Computed values

| Crystal | Symmetry | Case | measured | Method | Remark | Result |
|---|---|---|---|---|---|---|
| yttrium indium nitride YIn₄N₅ | No. 87 | - | - | PBE | - | cell volume per atom 13.4 Å³ per atom |
| ordered W₀.₅Mo₀.₅Co₃ | No. 187 | - | - | PBE | - | lattice constant a 5.103 Å; lattice parameter c 4.087 Å; mass density 11.41 g cm⁻³; ⟨dNN⟩ 2.496 Å |
| Nb₃AsP₂ | No. 44 | uniaxial strain ∥ [100]: +2% | - | PBE | - | maximum first-shell Nb–neighbour separation r_max 2.627 Å; mean transverse strain ε_trans -0.635 % |
| Mg₃SiSe | No. 156 | - | - | HSE06 | - | calculated energy gap 0.33 eV |
| zirconium tantalum tungsten silicide ZrTaW₂Si₈ | No. 21 | uniaxial strain ∥ [100]: -1% | - | r2SCAN | doubtful: it includes the strain energy of another functional's geometry | strain energy 2.830 meV/atom |
| trirutile-type lithium hexafluorotitanate | - | uniaxial strain ∥ [100]: -1.5% | - | r2SCAN | - | total (electronic + ionic) dielectric constant 8.4 |
| Zn2GeSiN4 | P21 | +2.25% shear strain between [001] and [010] | - | r2SCAN | - | strain energy 1.830 meV/atom; τ 2.400 GPa |
| ordered ScGa₀.₅Al₀.₅O₃ | No. 187 | ε_biax = -1.2% in the (0001) plane | - | r2SCAN | - | orientationally averaged effective hole mass (harmonic average) 1.262 mₑ; strain energy 3.703 meV/atom; average in-plane stress (σxx + σyy)/2 (tensile > 0) -4.441 GPa |
| WMoS4 | - | sheet, +1.5% uniaxial strain in its plane, at right angles to a shortest lattice vector | - | LDA | - | CBM depth below vacuum 4.51 eV |
| In2GaAlP4 | Cm | - | - | r2SCAN | - | total (electronic + ionic) dielectric constant 11.6 |
| ordered Si₀.₂₅Ge₀.₇₅ | No. 187 | - | - | B3PW91 | - | calculated energy gap 1.22 eV |
| ordered Rb₀.₅Li₀.₅TaO₃ | No. 155 | P = 10 GPa | - | PBEsol | - | volumetric change -6.702 % |
| Ga₂S₂Te | No. 109 | - | - | PBEsol | - | lattice constant a 7.081 Å; mass density 4.317 g cm⁻³ |
| K2NiF4-type HfSr₂O₄ | - | P = 4 GPa | - | revPBE | - | calculated energy gap 3.75 eV |
| silver yttrium sulfide AgYS₂ | No. 166 | at the lattice parameters of NaYS₂ | - | PBE | - | calculated energy gap 1.97 eV |
| Fe-Ru compound Fe₇Ru | No. 229 | - | - | PBEsol | - | ΔHf 0.07 eV/atom |
| zirconium diselenide (ZrSe₂) | No. 14 | - | ZrSe2 (P-3m1): smallest direct gap 1.61 eV | HSE06 | - | calculated minimum direct energy gap 1.425 eV |
| KI | Pm-3m | - | KI (Fm-3m): volume 43.78 Å³/atom (diffraction) | PBE | - | cell volume per atom 41.0 Å³ per atom |
| Hg-Ti-Pt compound HgTiPt₂ | No. 225 | - | - | PBE | - | electronic density of states near the Fermi level (within about 0.2 eV) 0.709 states/eV per atom; avg. Fermi velocity vF 4.509 10⁵ m/s |
| boron antimonide (BSb) | - | two-dimensional structure, biaxially strained in plane by +3.6% | - | PET-MAD-S 1.6 (machine-learned potential) | - | strain energy 58.88 meV/atom; average in-plane stress σ2D (+ tensile, − compressive) 3.990 N/m |
| lithium cobalt nitride LiCo₆N₄ | No. 187 | - | - | WC | - | calculated energy gap 0.00 eV |
| LuCoNiO4 | R3m | - | - | PET-OMat-S (machine-learned potential) | - | isotropic shear modulus μ (Hill approximation) 49.63 GPa; isotropic Young's modulus in the Voigt–Reuss–Hill (VRH) scheme 133.2 GPa; elastic modulus C11 194.3 GPa; elastic modulus C12 116.0 GPa; elastic modulus C13 107.7 GPa; elastic modulus C33 213.4 GPa |
| galena (lead sulfide) | - | uniaxial strain ∥ [111]: +1.2% | unstrained PbS (Fm-3m): volume 25.98 Å³/atom (200 K, diffraction) | PET-MAD-S 1.6 (machine-learned potential) | - | cell volume per atom 26.9 Å³ per atom |
| ScSb3Se2Te4 | Pm | - | - | PBE | doubtful: it includes the strain energy of another functional's geometry | ΔHf -0.47 eV/atom |